{"formula": "Sc2Cu6Ge", "sg": "C2/m", "xc": "TASK", "density of states within about 0.2 eV of the Fermi level [states/eV per atom]": 0.437}
{"formula": "Pb₇In₃O₂", "sg": "#65", "xc": "MACE-MPA-0 (machine-learned potential)", "formation energy [eV per atom]": -0.30}
{"formula": "Cr₂PdCu", "sg": "#123", "xc": "HSE12", "remark": "doubtful: it relaxed to a cell whose proportions differ from the given one's by over 8%", "volume [Å³ per atom]": 14.9}
{"formula": "AgCuHgGeSe₄", "sg": "#40", "case": "+1.2% uniaxial strain parallel to [100]", "xc": "r²SCAN", "computed band gap [eV]": 0.00}
{"formula": "Zr₃SnN", "sg": "#63", "xc": "MACE-MPA-0 (machine-learned potential)", "shear modulus (Hill average) [GPa]": 62.26, "Young's modulus (Hill average) [GPa]": 163.1, "Poisson's ratio (Hill average)": 0.310, "longitudinal speed of sound in a polycrystal [km/s]": 5.529, "transverse speed of sound in a polycrystal [km/s]": 2.904, "elastic Debye temperature [K]": 367.0}
{"formula": "LiTaS3", "sg": "Pnma", "xc": "AM05", "computed smallest direct gap [eV]": 0.573}
{"formula": "γ′-trinickel aluminide", "case": "+2% (001) biaxial strain", "xc": "PET-OMat-S (machine-learned potential)", "energy relative to the unstrained cell [meV/atom]": 4.930, "mean in-plane stress, positive in tension [GPa]": 3.336}
{"formula": "C20H17ClN2O4", "sg": "P1", "xc": "optB88-vdW", "remark": "doubtful", "hole mass (harmonic mean over directions) [m_e]": 5.678}
{"formula": "Na₂IrF₆ (disodium hexafluoroiridate)", "sg": "#162", "case": "P = 7.5 GPa", "xc": "HISS", "volume [Å³ per atom]": 11.9}
{"formula": "C₆F₁₅P", "sg": "#148", "xc": "HSE06+D3", "computed smallest direct gap [eV]": 6.420}
{"formula": "In₂Ga₃NSb₄", "sg": "#160", "xc": "GGA-PBEsol", "volume [Å³ per atom]": 27.4}
{"formula": "Li₂SiS₃", "sg": "#36", "xc": "r²SCAN", "formation energy [eV per atom]": -1.23}
{"formula": "CS₂ (carbon bisulfide)", "sg": "#64", "xc": "rVV10", "volume [Å³ per atom]": 24.8}
{"formula": "WCo₃CuAl₃", "sg": "#99", "xc": "r2SCAN+rVV10", "net magnetic moment [μB per atom]": 0.56}
{"formula": "Ag₅Al₃", "sg": "#12", "xc": "SG4", "density of states within about 0.2 eV of the Fermi level [states/eV per atom]": 0.259}
{"formula": "CuAlTe2", "sg": "P42/m", "xc": "GGA-PBEsol", "formation energy [eV per atom]": -0.13}
{"formula": "HfZr₂Pt₄Ge₄", "sg": "#71", "case": "P = 8 GPa", "xc": "HSE", "volume [Å³ per atom]": 16.4}
{"formula": "Ce₂SnO", "sg": "#129", "xc": "GGA-PBEsol", "density of states within about 0.2 eV of the Fermi level [states/eV per atom]": 3.470, "spin polarisation near the Fermi level [%]": 89.02, "largest spin moment on one atom [μB]": 0.753}
{"formula": "LuOBr", "sg": "Pmmn", "xc": "r2SCAN+rVV10+SOC", "volume [Å³ per atom]": 22.4, "expt.": "LuOBr (P4/nmm): volume 19.73 Å³/atom (293 K, diffraction)"}
{"formula": "Ni5PtCu10", "sg": "Cmmm", "xc": "MACE-MPA-0 (machine-learned potential)", "bulk modulus [GPa]": 152}
{"formula": "In₄NP₂As", "sg": "#156", "xc": "PET-MAD-S 1.6 (machine-learned potential)", "remark": "without LO-TO splitting", "highest zone-center phonon frequency [cm⁻¹]": 519}
{"formula": "Ca2TaZrO6", "sg": "R3", "xc": "MACE-MPA-0 (machine-learned potential)", "lowest optical phonon at the zone centre (negative if imaginary) [cm⁻¹]": 150.7}
{"formula": "NaMoIn₂F₆", "sg": "#139", "xc": "PBEsol+DMFT", "largest lasting moment of a d shell in the paramagnet [μB]": 2.861, "largest instantaneous moment of a d shell [μB]": 2.956}
{"formula": "SnGe6Se3Te4", "sg": "R3m", "case": "+1.5% biaxial strain in the (0001) plane", "xc": "r2SCAN+rVV10", "volume [Å³ per atom]": 26.2}